Calculated properties

orthorhombic GaTi<sub>3</sub> (space group #63), fixed Ti<sub>3</sub>Si cell
functional: r²SCAN
remark: doubtful: the average over energy may be far from the value at the Fermi level itself, and can even change the other way
DOS within ~0.2 eV of E<sub>F</sub>: 0.765 states/eV per atom

rhombohedral AlAsPSc (space group #160)
functional: PBEsol
ΔH<sub>f</sub>: -0.66 eV atom⁻¹

KF (space group Fm-3m), +0.8% biaxial strain in the (111) plane
functional: HSE06+BSE
exciton binding energy (lowest direct state): 1.698 eV
photon energy of the first optically allowed exciton resonance: 6.328 eV
refractive index at 589 nm including excitonic effects: 1.479
experiment: unstrained KF (Fm-3m): exciton binding energy = 0.9 eV (tightly bound (Frenkel) exciton), refractive index = 1.357 (n infinity, electronic long-wavelength limit)

scheelite-type CaMoO<sub>4</sub>, +1% biaxial strain in (110), no Poisson relaxation
functional: r2SCANh
theoretical energy gap: 4.82 eV
experiment: unstrained CaMoO4 (tetragonal scheelite, I41/a): band gap = 4.5 eV (single crystal, optical absorption)